At the SevenNet-0 (machine-learned potential) level, HfCoNiSi2 in I-4m2 shows a shear modulus (Hill average) of 44.12 GPa, a Young's modulus (Hill average) of 122.0 GPa, an elastic constant C11 of 206.4 GPa, an elastic constant C12 of 147.9 GPa, an elastic constant C13 of 151.3 GPa and an elastic constant C33 of 263.7 GPa.
At the MACE-MPA-0 (machine-learned potential) level, ordered WGe0.6Si1.4 in Fmm2, orthorhombic shows a shear modulus (Hill average) of 172.6 GPa, a Young's modulus (Hill average) of 423.9 GPa, a Poisson's ratio (Hill average) of 0.228, a longitudinal speed of sound in a polycrystal of 6.817 km/s, a transverse speed of sound in a polycrystal of 4.047 km/s and an elastic Debye temperature of 553.5 K.
According to DFT (PBEsol), omeiite (OsAs2) in Pnnm has a shear modulus (Hill average) of 127.8 GPa and a Young's modulus (Hill average) of 311.9 GPa.
At the PET-OMat-S (machine-learned potential) level, GaAl6As5Sb2 in R3m shows a shear modulus (Hill average) of 35.05 GPa, a Young's modulus (Hill average) of 87.69 GPa, an elastic constant C11 of 108.8 GPa, an elastic constant C12 of 34.15 GPa, an elastic constant C13 of 29.65 GPa and an elastic constant C33 of 124.0 GPa.
At the PET-OMat-S (machine-learned potential) level, MoNbV2O8 in Cmmm, orthorhombic (remark: doubtful: it relaxed to a cell whose proportions differ from the given one's by over 8%) shows a shear modulus (Hill average) of 78.95 GPa and a Young's modulus (Hill average) of 208.5 GPa.
At the r2SCAN+rVV10 level, CdCl2-type NiCl2 shows a shear modulus (Hill average) of 18.19 GPa, a Young's modulus (Hill average) of 45.81 GPa, an elastic constant C11 of 107.5 GPa, an elastic constant C12 of 29.72 GPa, an elastic constant C13 of 9.88 GPa and an elastic constant C33 of 30.46 GPa.
According to SevenNet-0 (machine-learned potential), CSnO4 in C2, monoclinic has a shear modulus (Hill average) of 24.26 GPa, a Young's modulus (Hill average) of 66.22 GPa, a Poisson's ratio (Hill average) of 0.365, a longitudinal speed of sound in a polycrystal of 4.898 km/s, a transverse speed of sound in a polycrystal of 2.258 km/s and an elastic Debye temperature of 337.2 K.
At the SevenNet-l3i5 (machine-learned potential) level, Al2InSb2As in P3m1, trigonal shows a shear modulus (Hill average) of 18.50 GPa, a Young's modulus (Hill average) of 49.36 GPa, an elastic constant C11 of 75.88 GPa, an elastic constant C12 of 36.36 GPa, an elastic constant C13 of 34.40 GPa and an elastic constant C33 of 84.19 GPa.
At the DFT (PBE) level, Ba2LaNbO6 in Fm-3m shows a shear modulus (Hill average) of 44.14 GPa, a Young's modulus (Hill average) of 118.2 GPa, an elastic constant C11 of 237.4 GPa, an elastic constant C12 of 65.28 GPa and an elastic constant C44 of 27.25 GPa.
At the PET-OMat-S+D3(BJ) (machine-learned potential) level, MoLaMgNaO6 in F-43m, cubic shows a shear modulus (Hill average) of 43.71 GPa, a Young's modulus (Hill average) of 119.2 GPa, an elastic constant C11 of 258.6 GPa, an elastic constant C12 of 88.26 GPa, an elastic constant C44 of 27.01 GPa and a Poisson's ratio (Hill average) of 0.363.
At the PET-OMAD-S (machine-learned potential) level, HfTaC2 in P-6m2, hexagonal shows a shear modulus (Hill average) of 155.9 GPa, a Young's modulus (Hill average) of 390.8 GPa, an elastic constant C11 of 482.5 GPa, an elastic constant C12 of 139.2 GPa, an elastic constant C13 of 181.2 GPa and an elastic constant C33 of 411.9 GPa. In the lab, HfTaC2 (alloy, Fm-3m) shows a Young's modulus of 559.3 GPa.
According to CHGNet 0.3.0 (machine-learned potential), Ag3Hg in Pm-3m, cubic has a shear modulus (Hill average) of 9.93 GPa, a Young's modulus (Hill average) of 28.36 GPa, an elastic constant C11 of 74.13 GPa, an elastic constant C12 of 60.47 GPa, an elastic constant C44 of 12.77 GPa and a Poisson's ratio (Hill average) of 0.427.